Calculated properties

Task: estimate the HSE06@PBE result for an Al₂O₃(112̄0) slab (space group R3m, rhombohedral) (thickness t = 4.5 Å).
Answer: E_vac − E_VBM 7.75 eV

Task: estimate the HSE06 hybrid DFT result for a ZrTiO₄(100) slab (space group I4̄m2, tetragonal) (thickness t = 3.9 Å).
Answer: calculated minimum direct band gap 5.621 eV
Experimentally, bulk ZrTiO4 (alloy, Pbcn) has a band gap of 3.65 eV (diffuse reflectance at room temperature).

Q: What does PBE+D3(BJ) give for a neutral selenium monovacancy (V_Se) (site 1 of 2) in Pt₂SSe₂Te (space group Pm, monoclinic) (24-atom cell, μi = μi(pure element))?
A: The formation energy is 2.11 eV.

Task: estimate the rev-vdW-DF2 result for NbMoSe₄ (space group P6̄m2, hexagonal).
Answer: unit cell dimension a 3.376 Å and length of lattice vector c 12.88 Å

Q: What does DFT (PBEsol) give for P substituting for C (5-fold site) in rhombohedral Al4C3 (space group R-3m) (1 in 12) (remark: doubtful)?
A: The M_tot per cell is 0.000 Bohr magnetons and the largest on-site spin moment is 0.000 Bohr magnetons.

Task: estimate the DFT (PBEsol) result for a rock-salt NaH(001) slab (thickness t = 12.0 Å).
Answer: E_surf 0.23 J/m2

Task: estimate the DFT (PBEsol) result for B2NP (space group R3m).
Answer: frequency of the lowest Γ-point optical mode (negative values denote imaginary frequencies) 289.3 cm-1

Task: estimate the PBE+D3(BJ) result for a sheet of gamma-GaSe (space group R3m) (1 layer).
Answer: calculated minimum direct band gap 2.143 eV
Experimentally, GaSe (R3m) has a band gap of 3.5 eV (film, doped, 1 layer, 77 K, Scanning tunnelling spectroscopy).

Q: What does PET-OMAD-S (machine-learned potential) give for arsenic incorporated on the silicon sublattice (As_Si) (next to 2 Co and 2 Ni) in CoNi₂Si₆ (space group Immm, orthorhombic) (substitution level 1/24)?
A: The substitutional energy is 1.11 eV.

Q: What does revTPSS give for tin incorporated on the indium sublattice (Sn_In) in InBSb₂ (space group P4̄m2, tetragonal) (substitution level 1/8) (remark: doubtful: it includes the strain energy of another functional's geometry)?
A: The substitutional energy is 0.41 eV.

Task: estimate the DFT (PBEsol) result for a (110) slab of VFe (~10 Å thick, outermost V replaced by Co) (remark: doubtful).
Answer: magnetic moment per atom 0.99 μ_B/atom

Q: What does DFT (PBEsol) give for NaLiNb2O6 (space group R3)?
A: The mean atomic volume is 11.3 Å3/atom.